PET-OMat-S (machine-learned potential) gives MgPt₂SrZr (I4̄m2) a K0 of 85 GPa.

HSE06 predicts that SiSn (P6₃mc) (ε_biax = +1% in the (0001) plane) has an a-axis lattice constant of 4.288 Å, a unit-cell edge length c of 27.66 Å, a theoretical density of 4.427 g/cm³, an average nearest-neighbor distance of 2.606 Å, a shortest Sn–X distance (X in the first shell) of 2.602 Å and a longest Sn–X distance (X = first-shell neighbor) of 2.619 Å.

PET-OMAD-S (machine-learned potential) gives HgMg₂S₃ (Cc) a formation energy from the elements of -1.01 eV atom⁻¹.

AM05 gives AlMo₇ (P4/mmm) a density of states N(E) averaged over approximately EF ± 0.2 eV of 0.736 states/eV per atom.

r2SCAN predicts that Mg₄Se₂SnTe₃ (R3m) (+2% biaxial strain in (0001), no Poisson relaxation) has a lowest optical phonon frequency at Γ (imaginary shown as negative) of 41.49 cm^-1.

PBEsol gives CdHgMgSe₃ (Imm2) a K0 of 50 GPa.

HSE06 gives AsNa₂PRb₄ (P6̄m2) a lowest optical phonon frequency at Γ (imaginary shown as negative) of 47.27 cm^-1.

HSE06 predicts that Hf2Ni (I4/mcm) has a calculated band gap Eg of 0.00 eV. In the lab, it shows a band gap of 0 eV (C16, a metal, no gap).

r2SCAN gives Hf2PdCu2 (I4/mmm) a volume of 16.2 Å3/atom.

LDA gives L12 CrPt3 (Pm-3m) (+1.5% biaxial strain in the (001) plane) a density of states N(E) averaged over approximately EF ± 0.2 eV of 1.172 states/eV per atom, a ⟨vF⟩ of 2.914 10⁵ m/s, an electron spin polarization in an energy window around EF of 59.54 %, a highest spin moment of any atom of 2.482 μB, an energy difference ΔE with respect to the unstrained lattice of 7.179 meV per atom and a mean in-plane normal stress in the tension-positive convention of 5.346 GPa. Measurements on unstrained CrPt3 (Pm-3m) find an ordered moment of 2.88 μB (for Cr, polarized neutron diffraction).

MACE-MPA-0+D3(BJ) (machine-learned potential) gives Al₂S₃ (C2/m) (-3% biaxial strain in (001), no Poisson relaxation) a lowest optical phonon frequency at Γ (imaginary shown as negative) of 50.57 cm^-1.

PBEsol predicts that AlCTa₂ MAX phase (P6₃/mmc) (ε_biax = -2% in the (112̄0) plane) has a volume of 13.8 Å3/atom.

r2SCAN predicts that Ag₃Al₂La (Cmmm) has a λep of 0.410 and an electron mean free path λ (300 K) of 8.726 nm.

MACE-MPA-0 (machine-learned potential) predicts that B₄Ga₃P₇ (I4̄m2) has a lowest optical phonon frequency at Γ (imaginary shown as negative) of 71.51 cm^-1.

r2SCAN gives InRbS₄Y₂ (P6̄m2) (ε_biax = -2% in the (112̄0) plane) a volume of 25.9 Å3/atom.

SevenNet-l3i5 (machine-learned potential) predicts that Ag₂CdSiTe₄ (I4̄2m) (lattice fixed to that of Ag₂ZnSiTe₄) (remark: without LO-TO splitting) has a top zone-centre optical mode of 351 cm^-1.

HSE06 predicts that Ag₂Al₅ (C2/m) (lattice fixed to that of Co₂Al₅) has a calculated band gap Eg of 0.00 eV.

PBEsol gives FeB4 (Immm) a formation energy from the elements of -0.20 eV atom⁻¹.

PBEsol gives K2TeBr4I2 (I4/mmm) a formation energy from the elements of -1.08 eV atom⁻¹.

PET-OMat-S (machine-learned potential) predicts that NbRuSi (P6̄m2) (remark: without LO-TO splitting) has a top zone-centre optical mode of 352 cm^-1.

mBEEF gives La₂PdPt (Amm2) (lattice fixed to that of La₂PdCu) a density of states N(E) averaged over approximately EF ± 0.2 eV of 0.738 states/eV per atom and a ⟨vF⟩ of 5.124 10⁵ m/s.

PBEsol predicts that monoclinic O₄WZn ([010] axis strained by +2%, remaining dimensions unchanged) has a lowest optical phonon frequency at Γ (imaginary shown as negative) of 81.10 cm^-1.

r2SCAN gives Si₇Sn (P4̄m2) (ε_biax = +1% in the (001) plane) a volume of 22.0 Å3/atom.

HSE06 gives CoPdPt₂ (P4/mmm) (remark: without LO-TO splitting) a top zone-centre optical mode of 239 cm^-1.